{"compound": "WSSe", "space_group": "P-6m2, #187", "method": "PBE+D3(BJ)", "volume [Å³/atom]": 18.5}
{"compound": "HfTiSi4", "space_group": "Amm2, #38", "system": "-1.5% strain applied along the [100] axis", "method": "PET-OMAD-S (machine-learned potential)", "volume [Å³/atom]": 14.8}
{"compound": "Li6PAs", "space_group": "P-6m2, #187", "system": "biaxially strained by +3% in the (10-10) plane", "method": "optB86b-vdW", "volume [Å³/atom]": 16.1}
{"compound": "Ba3ZrTi2Se9", "space_group": "P4mm, #99", "system": "biaxially strained by +1.2% in the (100) plane", "method": "DFT (PBEsol)", "volume [Å³/atom]": 26.3}
{"compound": "Cd2SSe", "space_group": "P-6m2", "system": "+2.4% biaxial strain in the (0001) plane", "method": "PBEsol+D3(BJ)", "volume [Å³/atom]": 21.3}
{"compound": "HfSi2CGe2", "space_group": "P3m1, #156", "method": "PET-OMat-S (machine-learned potential)", "volume [Å³/atom]": 16.6}
{"compound": "Au5Cl3Br2", "space_group": "Immm, #71", "method": "DFT (PBEsol)", "volume [Å³/atom]": 21.5}
{"compound": "Y6InAlN8", "space_group": "C2/m, #12", "system": "-0.75% strain applied along the [100] axis", "method": "DFT (PBEsol)", "volume [Å³/atom]": 13.3}
{"compound": "alpha-LiH2N", "space_group": "I-4, #82", "system": "pressurized to 4 GPa", "measured": "LiH2N (I-4) at ambient pressure: volume = 8.13 Å³/atom (diffraction)", "method": "MACE-MPA-0 (machine-learned potential)", "volume [Å³/atom]": 7.6}
{"compound": "LaPd2Ge2", "space_group": "I4/mmm", "method": "WC", "volume [Å³/atom]": 19.1}
{"compound": "BaSrTi2O6", "space_group": "Amm2, #38", "method": "rigid-ion Morse (force field)", "remark": "doubtful", "volume [Å³/atom]": 12.4}
{"compound": "GaAl2As3", "space_group": "P3m1, #156", "system": "-1.6% strain applied along the [1-100] axis", "method": "DFT (PBEsol)", "volume [Å³/atom]": 22.7}
{"compound": "SiGe7", "space_group": "Cm, #8", "system": "pressurized to 1 GPa", "method": "DFT (PBE)", "volume [Å³/atom]": 23.1}
{"compound": "Ti4V3N7", "space_group": "C2/m, #12", "method": "r2SCAN meta-GGA", "volume [Å³/atom]": 9.2}
{"compound": "InGa2N3", "space_group": "Imm2", "method": "rev-vdW-DF2", "volume [Å³/atom]": 13.1}
{"compound": "InGa3P3As", "space_group": "P3m1, #156", "method": "DFT (PBEsol)", "volume [Å³/atom]": 22.0}